When VMn2Ga (Fm-3m) is measured, the saturation moment per atom is 0.47 μB (polycrystal, 5 K, magnetometry). cubic VMn2Ga (Fm-3m) was studied in r2SCAN+rVV10 (remark: doubtful), where its total magnetic moment per atom equals 1.09 μ_B/atom.
Within r2SCAN+SOC, Al substituting for Sn in SnHg3Se4 (I-42m) (1 in 4) (remark: doubtful: it includes the strain energy of another functional's geometry) is found to have an energy of substitution of -1.23 eV.
Strontium replacing barium (SrBa) in monoclinic Ba2BiTaO6 (1 in 8) was studied in DFT (r2SCAN), where its energy of substitution equals 0.07 eV.
Within DFT (r2SCAN), a neutral fluorine self-interstitial (F(i)) in cubic Fr2CuF6 (Fm-3m) (36-atom cell) is found to have a maximum atomic displacement in the host lattice of 0.045 Å.